Formula	Symmetry	expt.	Method	Remark	Result
ZnCN$_3$H$_6$I$_3$	P1, No. 1	-	HSE06	-	calculated direct band gap 3.70 eV; calculated E$_g$^SOC 3.52 eV; calculated E$_g$^dir (with SOC) 3.52 eV
C7H14ClNO6	P-1	-	HSE06	-	calculated direct band gap 5.53 eV; calculated E$_g$^SOC 5.52 eV
C7H16AgN3O4	P-1	-	HSE06	-	calculated direct band gap 5.24 eV; calculated E$_g$^SOC 5.23 eV
Fr$_4$TcO$_5$	I4, No. 79	-	HSE06	-	calculated direct band gap 2.06 eV
C$_{40}$H$_{24}$F$_4$N$_2$O$_8$Rh$_2$	P-1, No. 2	-	r²SCAN+rVV10	-	calculated direct band gap 1.04 eV
β-GaAlO$_3$	-	GaAlO3 (alloy, R-3c): band gap 6.45 eV (film, XPS energy-loss onset)	GW (G0W0 from r²SCAN)	-	calculated direct band gap 6.34 eV; QP weight at the VBM 0.80; Z$_{CBM}$ 0.85; calculated E$_g$^SOC 6.20 eV; calculated E$_g$^dir (with SOC) 6.34 eV
C$_{22}$H$_{13}$BrO$_3$	P-1, No. 2	-	HSE06	-	calculated direct band gap 2.46 eV; calculated E$_g$^SOC 2.45 eV
Ca3EuN2I2	P3m1	-	HSE06	-	calculated direct band gap 1.74 eV
TiSiO$_4$	F-43m, No. 216	-	HSE06	-	calculated direct band gap 6.10 eV; calculated E$_g$^SOC 5.86 eV
Sr$_6$SnO$_8$	Fm-3m, No. 225	-	GW (G0W0 from r²SCAN)	-	calculated direct band gap 4.68 eV; QP weight at the VBM 0.76; Z$_{CBM}$ 0.85; calculated E$_g$^SOC 4.61 eV; calculated E$_g$^dir (with SOC) 4.66 eV
MgCr2SnSe6	R3	-	HSE06	-	calculated direct band gap 1.28 eV; calculated E$_g$^SOC 0.83 eV
Ni3(P2O7)2	P21/c	-	HSE06	-	calculated direct band gap 1.04 eV
C$_3$H$_{10}$N$_2$O$_3$	P2$_1$/c, No. 14	-	HSE06	-	calculated direct band gap 6.89 eV; calculated E$_g$^SOC 6.75 eV
PrCo(CN)$_6$	P6$_3$/mmc, No. 194	-	r2SCAN	4f levels left out	calculated direct band gap 4.76 eV
PdNbI6	C2/m	-	HSE06	-	calculated direct band gap 1.47 eV
Rb6HBr3F2	C2/m	-	HSE06	-	calculated direct band gap 5.05 eV; calculated E$_g$^SOC 4.84 eV
C9H15CoNO7P2	Cc	-	HSE06	-	calculated direct band gap 5.07 eV
VCoGe	Pnma, No. 62	-	HSE06	-	calculated direct band gap 0.38 eV
NiZrTeO$_6$	P-31c, No. 163	-	r²SCAN+U	-	calculated direct band gap 3.40 eV; calculated E$_g$^SOC 3.21 eV
BaSm$_2$ZnO$_5$	Pnma, No. 62	-	HSE06	4f levels left out	calculated direct band gap 4.55 eV
Rb$_3$CdBr$_5$	I4/mcm, No. 140	-	HSE06	-	calculated direct band gap 4.20 eV; calculated E$_g$^SOC 4.04 eV
Ba$_3$As$_2$S$_7$	C2/c, No. 15	-	HSE06	-	calculated direct band gap 3.03 eV; calculated E$_g$^SOC 2.98 eV
KTi2Br6	C2/m, monoclinic	-	HSE06	-	calculated direct band gap 0.80 eV
BaVAsO6	P312	-	HSE06	-	calculated direct band gap 2.93 eV; calculated E$_g$^SOC 2.92 eV